Simulation summary

GGA-PBEsol predicts that LuIn3O6 (Cm, No. 8) has a theoretical band gap of 1.33 eV. HSE06@PBE predicts that monoclinic LiYO2 (P21/c) has a theoretical band gap of 5.73 eV. GGA-PBEsol gives Ti2W5 (Fmmm, No. 69) (+1.5% uniaxial deformation along [001]) a theoretical band gap of 0.00 eV. GW (G0W0@PBE) gives LaYSe3 (P3m1, No. 156) (using the LaYS3 cell parameters) a theoretical band gap of 1.96 eV. PW91 predicts that ScAlIn2O6 (R3, No. 146) (-4.5% uniaxial deformation along [0001]) has a theoretical band gap of 2.63 eV. HSE06@PBE gives GaTe (R3m, No. 160) (remark: doubtful: the step to a band edge, which was taken from another method's bands, may not hold here) a theoretical band gap of 0.58 eV. In the lab, GaTe (layered, C2/m) shows a band gap of 1.8 eV (0 K). GGA-PBE gives 2H-SnS2 (P-3m1) a theoretical band gap of 1.23 eV. Experimentally, it has a band gap of 2.34 eV (indirect absorption edge at 5-300 K). GGA-PBE predicts that Ti2N (P42/mnm, No. 136) (using the Zr2N cell parameters) has a theoretical band gap of 0.00 eV. HSE06@PBE predicts that AlSb has a theoretical band gap of 1.75 eV. Experimentally, AlSb (F-43m) has a band gap of 1.58 eV (indirect). r²SCAN predicts that PbSi5N8 (R-3m) (+3% biaxial strain in the (0001) plane) has a theoretical band gap of 1.33 eV. GGA-PBEsol predicts that CoPdNi (P3m1, No. 156) (+3% biaxial (11-20) strain at constant perpendicular cell length) has a theoretical band gap of 0.00 eV. r²SCAN gives InAl2Bi3 (P3m1, No. 156) (using the InAl2Sb3 cell parameters) a theoretical band gap of 0.00 eV. HSE06@PBE predicts that BaSi6N8 (Imm2, No. 44) (shear strain of +1.8% between the [001] and [010] directions) has a theoretical band gap of 4.58 eV. GGA-PBEsol gives ScBiFe2O6 (R3, No. 146) (spin polarisation off) a theoretical band gap of 0.00 eV. r²SCAN predicts that Ta5Al2C3 (R-3m, No. 166) (at 4 gigapascals) has a theoretical band gap of 0.00 eV. HSE06@PBE predicts that InGa5N6 (Cm, No. 8) has a theoretical band gap of 2.22 eV. HSE06@PBE gives Ba2BiTaO6 (Pmm2, No. 25) a theoretical band gap of 3.00 eV. Measurements on Ba2BiTaO6 (R-3) find a band gap of 3.2 eV (film, 40 nm, optical absorption). HSE03 predicts that GaAl3O6 (R-3) has a theoretical band gap of 6.35 eV. In experiments on GaAl3O6 (alloy, R-3c), the band gap is 7.88 eV (film, XPS energy-loss onset). HSE06@PBE predicts that SnGe2HfO8 (Cmm2, No. 35) has a theoretical band gap of 3.60 eV. HSE06+D3(BJ) predicts that MgTiO3 (R-3, No. 148) (using the MgSiO3 cell parameters) has a theoretical band gap of 5.45 eV. Measurements on unstrained MgTiO3 (R-3) find a band gap of 3.7 eV (298 K). GGA-PBEsol gives elpasolite Cs2AgSbCl6 a theoretical band gap of 1.12 eV. HSE06@PBE gives cubic perovskite BaZrO3 (-1% uniaxial deformation along [111]) a theoretical band gap of 4.98 eV. In experiments on BaZrO3 (Pm-3m), the optical gap is 4.76 eV (assuming an indirect gap, at an unstated temperature, from a Tauc plot of transmission, on a single crystal). HSE06@PBE predicts that cubic CsPbBr3 (Pm-3m, No. 221) has a theoretical band gap of 1.89 eV. HSE gives ceria (CeO2) (Fm-3m) a theoretical band gap of 3.58 eV. In the lab, it shows a band gap of 3.2 eV (approximate value).